First-principles data

[r2SCAN, at 300 K with vibrations] VTiO₃ (#161): V(300 K) from r2SCAN with phonon contributions = 10.32 Å³/atom
[r2SCAN, at 300 K with vibrations] B₁₈O₂₁N₄ (#155): V(300 K) from r2SCAN with phonon contributions = 42.70 Å³/atom
[r2SCAN, at 300 K with vibrations] cubic BaF₂ (#225): V(300 K) from r2SCAN with phonon contributions = 20.18 Å³/atom; vs experiment: volume = 19.86 Å³/atom (diffraction)
[r2SCAN, at 300 K with vibrations] PdRuAs₆ (#201): V(300 K) from r2SCAN with phonon contributions = 19.69 Å³/atom
[r2SCAN, at 300 K with vibrations] FeB₂ (#191): V(300 K) from r2SCAN with phonon contributions = 8.22 Å³/atom; vs experiment: volume = 8.12 Å³/atom (diffraction)
[r2SCAN, at 300 K with vibrations] Al₂BeO₄ (#148): V(300 K) from r2SCAN with phonon contributions = 10.35 Å³/atom; vs experiment: Al2BeO4 (Pnma): volume = 8.14 Å³/atom (diffraction)
[r2SCAN, at 300 K with vibrations] Pt₃Co (#221): V(300 K) from r2SCAN with phonon contributions = 14.63 Å³/atom; vs experiment: volume = 14.06 Å³/atom (diffraction)
[r2SCAN, at 300 K with vibrations] IrY₆O₁₂ (#148): V(300 K) from r2SCAN with phonon contributions = 13.63 Å³/atom